Computed values

## BiIn₂S₄ (P4/nnc)
r2SCAN+rVV10 results
pressure coefficient of the highest-frequency mode: 5.4 cm-1/GPa
Grueneisen coefficient of the highest-lying vibrational mode: 0.33
minimum mode Grüneisen parameter for frequencies at or above 50 cm-1: -0.2
K: 22 GPa

## ZrNi4P2 (P42/mnm)
r²SCAN results
pressure coefficient of the highest-frequency mode: 3.9 cm-1/GPa
Grueneisen coefficient of the highest-lying vibrational mode: 2.12
minimum mode Grüneisen parameter for frequencies at or above 50 cm-1: 1.71
K: 211 GPa

## CaPdF₄ (I4/mcm)
r²SCAN results
pressure coefficient of the highest-frequency mode: 6.0 cm-1/GPa
Grueneisen coefficient of the highest-lying vibrational mode: 0.98
minimum mode Grüneisen parameter for frequencies at or above 50 cm-1: -0.4
K: 85 GPa

## CeFeGe3 (I4mm)
r²SCAN results
pressure coefficient of the highest-frequency mode: 6.9 cm-1/GPa
Grueneisen coefficient of the highest-lying vibrational mode: 1.56
K: 69 GPa

## Ti3W (Fm-3m)
r²SCAN results
pressure coefficient of the highest-frequency mode: 2.5 cm-1/GPa
Grueneisen coefficient of the highest-lying vibrational mode: 1.52
minimum mode Grüneisen parameter for frequencies at or above 50 cm-1: 1.52
K: 153 GPa

## CaIr₂Ge₂ (I4/mmm)
r²SCAN results
pressure coefficient of the highest-frequency mode: 4.5 cm-1/GPa
Grueneisen coefficient of the highest-lying vibrational mode: 2.09
minimum mode Grüneisen parameter for frequencies at or above 50 cm-1: 0.9
K: 130 GPa

## rock salt rubidium fluoride
r²SCAN results
pressure coefficient of the highest-frequency mode: 13.5 cm-1/GPa
Grueneisen coefficient of the highest-lying vibrational mode: 2.60
minimum mode Grüneisen parameter for frequencies at or above 50 cm-1: 2.6
K: 30 GPa
experimental value: bulk modulus 28 GPa (single crystal, from single-crystal elastic constants)

## EuZnSbF (P4/nmm)
r²SCAN results
pressure coefficient of the highest-frequency mode: 5.8 cm-1/GPa
Grueneisen coefficient of the highest-lying vibrational mode: 1.17
minimum mode Grüneisen parameter for frequencies at or above 50 cm-1: 0.8
K: 51 GPa

## Ba₂CoWO₆ (Fm3̄m)
r2SCAN+U results
pressure coefficient of the highest-frequency mode: 5.3 cm-1/GPa
Grueneisen coefficient of the highest-lying vibrational mode: 0.92
minimum mode Grüneisen parameter for frequencies at or above 50 cm-1: 0.55
K: 141 GPa

## copper(II) diselenite (C2/c)
r2SCAN+rVV10 results
pressure coefficient of the highest-frequency mode: 1.9 cm-1/GPa
Grueneisen coefficient of the highest-lying vibrational mode: 0.06
minimum mode Grüneisen parameter for frequencies at or above 50 cm-1: -0.7
K: 30 GPa

## YbZn2P2 (P-3m1)
r²SCAN results
pressure coefficient of the highest-frequency mode: 4.5 cm-1/GPa
Grueneisen coefficient of the highest-lying vibrational mode: 1.17
minimum mode Grüneisen parameter for frequencies at or above 50 cm-1: 1.0
K: 78 GPa

## Cr(SO₄)₂ (C2/m)
r2SCAN+U+rVV10 results
remark: In frozen waves, with the same functional and other k-points, the mode nearest to the one at 76 cm⁻¹ lies at 92, so that frequency is doubtful; In frozen waves, with the same functional and other k-points, the mode nearest to the one at 1591 cm⁻¹ lies at 1324, so that frequency is doubtful
pressure coefficient of the highest-frequency mode: 174.9 cm-1/GPa
Grueneisen coefficient of the highest-lying vibrational mode: 1.96
minimum mode Grüneisen parameter for frequencies at or above 50 cm-1: 0.04
K: 18 GPa